Within PBEsol+D3(BJ), SrGaAl intermetallic in P-6m2 is found to have a density of states within about 0.4 eV of the Fermi level of 0.518 states/eV per atom.
A neutral missing Mo atom (VMo) in TaMo intermetallic in Cmmm (32-atom simulation cell) was studied in GGA-PBE, where its density of states within about 0.4 eV of the Fermi level equals 0.781 states/eV per atom.
Within r2SCAN+D3(BJ), a two-dimensional crystal of 1T-stannic sulfide (4 ML) is found to have a hole mass (harmonic mean over directions) of 1.915 m_e.
A neutral missing Ti atom (VTi) in MAX-phase AlTi₂N (32-atom simulation cell) was studied in GGA-PBEsol, where its mean outward shift of the defect site's first shell of neighbours equals 0.064 Å and its largest shift of a host atom equals 0.076 Å.
Within GGA-PBEsol, the manganese palladium germanide MnPdGe in P-62m is found to have a density of states within about 0.2 eV of the Fermi level of 0.307 states/eV per atom, a spin polarisation near the Fermi level of -37.54 % and a largest spin moment on one atom of 3.358 μB.
A neutral Nb vacancy in MoNbTe4 in P-6m2 (24-atom cell, from the pure elements) was studied in r²SCAN (remark: doubtful: it includes the strain energy of another functional's geometry), where its formation energy equals 2.69 eV.
Mg₃HgS₂Te₂ in P1 was studied in GGA-PBEsol, where its electron effective mass equals 0.15 electron masses.
Within GGA-PBEsol, a neutral missing Ga atom (VGa) (next to 1 Ga, 2 Se and 1 Te) in a sheet of Ga₆TeSe₅ (36-atom simulation cell) is found to have an electron affinity of 5.35 eV.
ordered AlAs₀.₅Sb₀.₅ in Cm was studied in GGA-PBE, where its mean distance from As to its 4 nearest neighbours equals 2.512 Å.
The (001) surface plane of rock-salt indium mononitride in Fm-3m (18.6 Å thick film) was studied in GGA-PBEsol, where its density of states within about 0.2 eV of the Fermi level equals 0.051 states/eV per atom.
The (100) surface plane of sodium lithium gallium telluride NaLiGa₂Te₄ in I-4 (10.1 Å thick film) was studied in SevenNet-l3i5 (machine-learned potential), where its surface energy equals 0.29 J/m².
In3GaTe4 in I422 was studied in GGA-PBEsol, where its density equals 6.520 g/cm³, its mean distance to the nearest neighbour equals 2.986 Å, its lattice constant a equals 8.178 Å, its lattice constant c equals 7.042 Å, its mean distance from In to its 4 nearest neighbours equals 3.037 Å and its mean distance from Ga to its 4 nearest neighbours equals 3.452 Å.
Within GGA-PBE, the (001) surface of fcc Fe in Fm-3m (3.5 Å film) (remark: not the ground state) is found to have a density of states within about 0.2 eV of the Fermi level of 0.932 states/eV per atom, a spin polarisation near the Fermi level of -45.64 % and a largest spin moment on one atom of 2.723 μB.
Within r²SCAN, the (001) surface of Sr2CuO4 in I4/mmm (6.0 Å film) is found to have a calculated band gap of 0.00 eV.
Within GGA-PBE, a neutral As-on-Sb antisite defect (AsSb) (site 1 of 4) in AlGa₂AsSb₂ in Cm (36 atoms per supercell, pure elements as reference) (remark: doubtful) is found to have a formation energy of -0.32 eV.
Within PET-OMat-S (machine-learned potential), the (110) surface plane of MnFeNi₂ intermetallic in Pmmm (6.3 Å thick film) is found to have a surface energy of 1.97 J/m².
Within HSEsol, the (110) surface plane of chalcopyrite magnesium silicon arsenide (6.3 Å thick film) is found to have an ionization energy of 5.53 eV.
Within GGA-PBEsol, the (100) surface plane of ordered Si₀.₅Ge₀.₅ in Iba2 (slab thickness 6.8 Å, H-passivated) is found to have a calculated smallest direct gap of 0.830 eV.
A neutral missing Te atom (VTe) (site 2 of 6) in BiSb₃Te₆ in Cm (30-atom simulation cell) was studied in HSE06@PBE, where its calculated widest gap near the Fermi level equals 0.452 eV and its calculated gap between filled and empty levels equals 0.452 eV. In experiments on undoped BiSb3Te6 (alloy, R-3m), the band gap is 0.17 eV (FTIR absorption edge).
MnBi2Te4 in R-3m was studied in PBE+U, where its magnetic moment equals 0.71 μB per atom.
Within LAK, Al substituting for Zn in Mg3ZnO4 in Pm-3m (1 in 4) (remark: doubtful: it includes the strain energy of another functional's geometry) is found to have a substitution energy of -0.65 eV.
The (110) surface of NaSi2N3 in Cmc21 (4.8 Å film) was studied in GGA-PBE (remark: doubtful: it includes the strain energy of another functional's geometry), where its surface energy equals 1.25 J/m².
CaCu5-type Ni₅Y was studied in SevenNet-l3i5 (machine-learned potential), where its formation energy equals -0.34 eV per atom. When it is measured, the formation enthalpy is -204 kJ/mol (298 K, aluminium solution calorimetry).
Within DFT-LDA, a thin film exposing the (001) face of manganese ditelluride (MnTe₂) (around 8 Å in thickness) is found to have a magnetic moment of 1.02 μB per atom.